HSE06 run on LiLa2Te4 in P21/m finished: computed energy gap = 0.00 eV
HSE06 run on C10H12N2O5S in P21 finished: computed energy gap = 4.93 eV
r²SCAN+U+rVV10 run on KMoOCl4 in P21/c finished: computed energy gap = 2.75 eV
HSE06 run on CuTiTaS4 in Imma finished: computed energy gap = 0.00 eV
HSE06 run on La3EuZr4O14 in R-3m finished: computed energy gap = 3.02 eV
r2SCAN run on Ni2RhCu in Cm finished: computed energy gap = 0.00 eV
HSE06 run on Gd2Ge2O7 in P1 finished: computed energy gap = 5.52 eV
HSE06 run on C13H14MnNO3 in C2 finished: computed energy gap = 5.07 eV
HSE06 run on triclinic Ag2Mo2O7 finished: computed energy gap = 3.09 eV; vs measured: band gap 2.63 eV (diffuse reflectance)
r2SCAN run on Li2NpF8 in I4/mmm finished: computed energy gap = 0.78 eV
HSE06 run on BaAg2SiSe2S2 in Fmm2 finished: computed energy gap = 1.60 eV
HSE06 run on AgAuF2 in R-3m finished: computed energy gap = 0.44 eV
HSE06 run on C6H3Cl2OTl in P21/c finished: computed energy gap = 3.78 eV
HSE06 run on CeYGeCl2 in P3m1 finished: computed energy gap = 0.54 eV
HSE06 run on Rb4La3CeS8 in R-3m finished: computed energy gap = 3.07 eV
HSE06 run on C24H16Cl2CuN2O4 in P-1 finished: computed energy gap = 3.03 eV